Simulation summary

| formula | symmetry | case | functional | volume per atom [Å³/atom] | lab value |
|---|---|---|---|---|---|
| CsBa3(CN2)(N3)F4 | #111 | - | r²SCAN+rVV10 | 19 | - |
| BaMg2AsN | #63 | - | DFT-r2SCAN | 21 | - |
| Sc2Se2S | #12 | - | r²SCANh | 23 | - |
| GaCrO3 | #148 | - | DFT-HSE06 | 10 | - |
| ordered Mg0.375Cd0.625O | #166 | - | DFT-r2SCAN | 12 | - |
| Ac3GeTe2 | #139 | - | r²SCAN+rVV10 | 37 | - |
| RbKTa2Te2O12 | P312 | - | DFT-HSE06 | 17 | - |
| CaSc7In8HTe16 | Cm | no spin | r²SCAN+rVV10 | 30 | - |
| Cs2AgGe3Sb | #198 | - | DFT-r2SCAN | 34 | - |
| TcB3O8 | #19 | - | r²SCAN+rVV10 | 13 | - |
| Nb8Au3N4 | #160 | - | DFT-r2SCAN | 15 | - |
| MgAlF5 | #15 | - | DFT-r2SCAN | 11 | - |
| PbCdRu2O7 | #74 | - | DFT-r2SCAN | 12 | - |
| Ca3Sn2As2Se2 | #164 | - | r²SCAN+rVV10 | 26 | - |
| Tl2TiF6 | #164 | - | DFT-r2SCAN | 16 | - |
| CoNi | R-3m | - | DFT-r2SCAN | 11 | - |
| WAlB | Cmcm | - | DFT-r2SCAN | 12 | - |
| Mo2Tc2C3 | #12 | - | DFT-r2SCAN | 12 | - |
| In4GeS8 | #216 | - | DFT-r2SCAN | 23 | - |
| MgVO2 | P4/m | - | DFT-HSE06 | 10 | - |
| BaScHf2N4 | #166 | - | DFT-r2SCAN | 13 | - |
| Y4C2Se | #166 | - | rev-vdW-DF2 | 22 | - |
| PtGe2 | #64 | - | DFT-r2SCAN | 17 | PtGe2 (Pnnm): volume = 17.39 Å³/atom (diffraction) |
| BeSiO3 | #72 | - | PBE0 | 11 | - |
| Y2Se3 | Pnma | - | r²SCAN+rVV10 | 24 | - |
| Zn4Se3Cl2 | #119 | - | r²SCAN+rVV10 | 23 | - |
| Ba2GaSnTaON2 | P4/nmm | - | DFT-r2SCAN | 20 | - |
| Ta2GaC MAX phase | - | - | DFT-r2SCAN | 14 | - |
| LaRu2B2 | #70 | - | DFT-r2SCAN | 15 | - |
| Sr2SnSe5 | #18 | - | r²SCAN+rVV10 | 27 | volume = 26.77 Å³/atom (293 K, diffraction) |
| vacancy-ordered double perovskite Cs2TiI6 | - | - | DFT-r2SCAN | 44 | - |
| Hf27CuC26 | #225 | spin polarization neglected | DFT-r2SCAN | 13 | - |